First-principles data

At the GGA-PBEsol level, the (11-20) surface of BiSb [R3m] (11.1 Å film) shows a mean distance to the nearest neighbour of 2.913 Å, a distance between the film's outermost nuclei of 8.622 Å and a shortest distance between two atoms of 2.821 Å.
At the GGA-PBEsol level, the (001) surface plane of CuSr2O3 [#71] (18.8 Å film) shows a surface energy of 0.7 J/m2.
According to GGA-PBEsol, Sc2GaInO6 [#8] has an elastic Debye temperature of 443.4 K.
At the PET-OMat-S (machine-learned potential) level, MoTi2Si6 [#21] shows a formation energy of -0.5 eV/atom.
At the DFT-LDA level, a two-dimensional (2D) nanosheet of Pt2ZrSe3Te3 [#8] (1 layer) shows a calculated band gap of 0.1 eV.
According to MACE-MPA-0 (machine-learned potential), the (100) surface plane of FeCo [#12] (12.7 Å film) has a surface energy of 2.6 J/m2.
At the RPBE level, the (100) surface of Zn6TeS2Se3 [C2] (11.9 Å film) shows an ionization energy of 5.4 eV.
Experiment gives GeSe (Pnma) an electron affinity of 4.27 eV (ionisation energy less the band gap). At the HSE06 hybrid DFT level, a two-dimensional (2D) nanosheet of α-GeSe [#62] (2 layers) shows an electron affinity of 3.4 eV.
According to vdW-DF, MoWO6 [#6] has a formation energy of -2.2 eV/atom.
As measured, V2Cd2O7 (P-1) has a volume of 12.79 Å³/atom (296 K, diffraction). According to GGA-PBEsol, V2Cd2O7 [#12] has a volume of 14 Å³/atom.
At the r2SCAN+D3(BJ) level, Hf2SSe2Te [#156] shows a lattice constant a of 3.760 Å and a lattice constant c of 12.57 Å.
At the r2SCAN meta-GGA level, the (010) surface plane of monoclinic KO3Cl (14.0 Å film) shows a mean distance to the nearest neighbour of 1.739 Å, a distance between the film's outermost nuclei of 13.34 Å and a shortest distance between two atoms of 1.476 Å.
At the SevenNet-0 (machine-learned potential) level, a neutral Sn vacancy (site 5 of 11) in Os3Sn15O14 [Cm] (32-atom cell, from the pure elements) shows a formation energy of 2.9 eV.
Measurements on TiO2 (anatase, I41/amd) find an ionisation energy of 7.3 eV (valence band maximum relative to vacuum). At the GGA-PBE level, the (110) surface of anatase TiO2 [I41/amd] (4.0 Å film) shows an ionization energy of 6.0 eV.
At the DFT-LDA level, rutile VO2 [P42/mnm] shows a density of states within about 0.2 eV of the Fermi level of 0.666 states/eV per atom, a spin polarisation near the Fermi level of 46.54 % and a largest spin moment on one atom of 0.845 μB.
At the GGA-PBE level, the (110) surface plane of ScLuP2 [#123] (10.9 Å film) shows an ionization energy of 4.2 eV.